DFT results

InGaBSb3 (Cc) by PET-MAD-S 1.6 (machine-learned potential) (remark: without LO-TO splitting) → highest optical phonon frequency at Γ 524 1/cm
lonsdaleite (C) (P63/mmc) by r²SCAN-L → cell volume per atom 5.7 Å³ per atom; vs experimental value: volume = 5.66 Å³/atom (diffraction)
Mg2CdZnO4 (I-42m) by PBEsol+D3(BJ)+U → cell volume per atom 12.4 Å³ per atom
CaMn2Bi2 (P-3m1) by r²SCAN+SOC (remark: not the ground state) → density of electronic states g(E) within roughly 0.2 eV on either side of the Fermi level 0.356 states/eV per atom, maximum local spin moment 4.412 Bohr magnetons, largest magnitude of the atomic orbital moment μL 0.033 Bohr magnetons; vs experimental value: ordered moment = 3.85 μB (trigonal CaAl2Si2-type, for Mn, neutron diffraction)
In2Ga2SSe3 (Cm) by DFT-LDA (remark: doubtful: it includes the strain energy of another functional's geometry) → formation energy -0.52 eV per atom
ordered ZnS0.8Se0.2 (R3m) by HSE03 → lowest zone-center optical phonon frequency (negative if imaginary) 44.41 1/cm
SnGe4Si (Imm2) by LDA+SOC → formation energy 0.06 eV per atom
BiBr3 (C2/m) by r²SCAN+rVV10 → lowest zone-center optical phonon frequency (negative if imaginary) 35.59 1/cm